When hcp Ni (space group P63/mmc) is calculated with phonons alone in PBEsol, with the spins held in order, at 300 K, the electronic mean free path ℓ (300 K, phonon scattering only) is 57.4 nm and the intrinsic (phonon-limited) resistivity ρ at 300 K is 2.35 μΩ-cm. As measured, Ni (fcc, Fm-3m) has a resistivity of 6.84 μΩ cm (293 K).
We ran phonons alone in PBEsol, with the spins held in order, at 300 K on Co2MnGe (space group Fm-3m) and found that its electronic mean free path ℓ (300 K, phonon scattering only) is 12.7 nm and its intrinsic (phonon-limited) resistivity ρ at 300 K is 11.04 μΩ-cm. When it is measured, the resistivity is 48 μΩ cm (L21 Heusler, 295 K, four-point contact).
We ran phonons alone in PBEsol, with the spins held in order, at 300 K on tetragonal Fe5SiB2 (space group I4/mcm) and found that its electronic mean free path ℓ (300 K, phonon scattering only) is 2.5 nm and its intrinsic (phonon-limited) resistivity ρ at 300 K is 69.09 μΩ-cm. Experiment gives it a resistivity of 120 μΩ cm (polycrystal, 295 K).
When Sr2Ni10H (space group Cmmm) is calculated with phonons alone in PBEsol, with the spins held in order, at 300 K, the electronic mean free path ℓ (300 K, phonon scattering only) is 5.51 nm and the intrinsic (phonon-limited) resistivity ρ at 300 K is 38.07 μΩ-cm.
We ran phonons alone in PBEsol, with the spins held in order, at 300 K on cubic In2Co21B6 (space group Fm-3m) and found that its electronic mean free path ℓ (300 K, phonon scattering only) is 4.8 nm and its intrinsic (phonon-limited) resistivity ρ at 300 K is 64.00 μΩ-cm.
We ran phonons alone in PBEsol, with the spins held in order, at 300 K on tetragonal Co2Fe3 (space group I4/mmm) and found that its electronic mean free path ℓ (300 K, phonon scattering only) is 61.8 nm and its intrinsic (phonon-limited) resistivity ρ at 300 K is 2.44 μΩ-cm.
When tetragonal IrFe8 (space group I4/mmm) is calculated with phonons alone in PBEsol, with the spins held in order, at 300 K, the electronic mean free path ℓ (300 K, phonon scattering only) is 7.5 nm and the intrinsic (phonon-limited) resistivity ρ at 300 K is 11.14 μΩ-cm.
When orthorhombic Co3Mn5 (space group Cmmm) is calculated with phonons alone in PBEsol, with the spins held in order, at 300 K (remark: relaxed again to a volume 9% smaller than its try's), the electronic mean free path ℓ (300 K, phonon scattering only) is 15.3 nm and the intrinsic (phonon-limited) resistivity ρ at 300 K is 16.76 μΩ-cm.
When orthorhombic AlCo6Fe5 (space group Immm) is calculated with phonons alone in PBEsol, with the spins held in order, at 300 K, the electronic mean free path ℓ (300 K, phonon scattering only) is 40.7 nm and the intrinsic (phonon-limited) resistivity ρ at 300 K is 3.70 μΩ-cm.
We ran phonons alone in PBEsol, with the spins held in order, at 300 K on rhombohedral Co5Fe12Y2 (space group R-3m) and found that its electronic mean free path ℓ (300 K, phonon scattering only) is 3.6 nm and its intrinsic (phonon-limited) resistivity ρ at 300 K is 94.09 μΩ-cm.
When orthorhombic Fe10YSi2 (space group Immm) is calculated with phonons alone in PBEsol, with the spins held in order, at 300 K, the electronic mean free path ℓ (300 K, phonon scattering only) is 3.5 nm and the intrinsic (phonon-limited) resistivity ρ at 300 K is 58.29 μΩ-cm.
When tetragonal Al4Ga4Fe4Sc (space group I4/mmm) is calculated with phonons alone in PBEsol, with the spins held in order, at 300 K, the electronic mean free path ℓ (300 K, phonon scattering only) is 9.3 nm and the intrinsic (phonon-limited) resistivity ρ at 300 K is 22.84 μΩ-cm.
When tetragonal Au2Mn (space group I4/mmm) is calculated with phonons alone in PBEsol, with the spins held in order, at 300 K, the electronic mean free path ℓ (300 K, phonon scattering only) is 35.3 nm and the intrinsic (phonon-limited) resistivity ρ at 300 K is 3.92 μΩ-cm.
When orthorhombic CoMnP (space group Pnma) is calculated with phonons alone in PBEsol, with the spins held in order, at 300 K, the electronic mean free path ℓ (300 K, phonon scattering only) is 6.43 nm and the intrinsic (phonon-limited) resistivity ρ at 300 K is 56.16 μΩ-cm.
We ran phonons alone in PBEsol, with the spins held in order, at 300 K on triclinic Ni7Co4Fe (space group P-1) and found that its electronic mean free path ℓ (300 K, phonon scattering only) is 69.3 nm and its intrinsic (phonon-limited) resistivity ρ at 300 K is 2.20 μΩ-cm.
We ran phonons alone in PBEsol, with the spins held in order, at 300 K on Co2Ir (space group Cm) and found that its electronic mean free path ℓ (300 K, phonon scattering only) is 3.2 nm and its intrinsic (phonon-limited) resistivity ρ at 300 K is 25.33 μΩ-cm.
We ran phonons alone in PBEsol, with the spins held in order, at 300 K on Fe3Ir8 (space group C2/m) and found that its electronic mean free path ℓ (300 K, phonon scattering only) is 3.6 nm and its intrinsic (phonon-limited) resistivity ρ at 300 K is 36.02 μΩ-cm.
When tetragonal Pt2Fe (space group I4/mmm) is calculated with phonons alone in PBEsol, with the spins held in order, at 300 K, the electronic mean free path ℓ (300 K, phonon scattering only) is 29.3 nm and the intrinsic (phonon-limited) resistivity ρ at 300 K is 4.23 μΩ-cm.
We ran phonons alone in PBEsol, with the spins held in order, at 300 K on orthorhombic Co6Fe5Si (space group Immm) and found that its electronic mean free path ℓ (300 K, phonon scattering only) is 28.2 nm and its intrinsic (phonon-limited) resistivity ρ at 300 K is 5.56 μΩ-cm.
When tetragonal Ni4Mn (space group I4/m) is calculated with phonons alone in PBEsol, with the spins held in order, at 300 K, the electronic mean free path ℓ (300 K, phonon scattering only) is 36.3 nm and the intrinsic (phonon-limited) resistivity ρ at 300 K is 6.96 μΩ-cm.
When Mn2CoSn3 (space group Cmmm) is calculated with phonons alone in PBEsol, with the spins held in order, at 300 K (remark: relaxed again to a volume 9% smaller than its try's), the electronic mean free path ℓ (300 K, phonon scattering only) is 14.4 nm and the intrinsic (phonon-limited) resistivity ρ at 300 K is 15.52 μΩ-cm.
When cubic CoMn (space group Pm-3m) is calculated with phonons alone in PBEsol, with the spins held in order, at 300 K, the electronic mean free path ℓ (300 K, phonon scattering only) is 21.6 nm and the intrinsic (phonon-limited) resistivity ρ at 300 K is 7.52 μΩ-cm.
When tetragonal Fe5B3 (space group I4/mcm) is calculated with phonons alone in PBEsol, with the spins held in order, at 300 K, the electronic mean free path ℓ (300 K, phonon scattering only) is 3.0 nm and the intrinsic (phonon-limited) resistivity ρ at 300 K is 45.06 μΩ-cm.
When Fe5Si (space group P-3m1) is calculated with phonons alone in PBEsol, with the spins held in order, at 300 K, the electronic mean free path ℓ (300 K, phonon scattering only) is 11.1 nm and the intrinsic (phonon-limited) resistivity ρ at 300 K is 21.20 μΩ-cm.
We ran phonons alone in PBEsol, with the spins held in order, at 300 K on rhombohedral AlFe3Er2 (space group R-3m) and found that its electronic mean free path ℓ (300 K, phonon scattering only) is 3.2 nm and its intrinsic (phonon-limited) resistivity ρ at 300 K is 64.42 μΩ-cm.
When trigonal Al6Fe10B (space group P-31m) is calculated with phonons alone in PBEsol, with the spins held in order, at 300 K, the electronic mean free path ℓ (300 K, phonon scattering only) is 7.5 nm and the intrinsic (phonon-limited) resistivity ρ at 300 K is 39.74 μΩ-cm.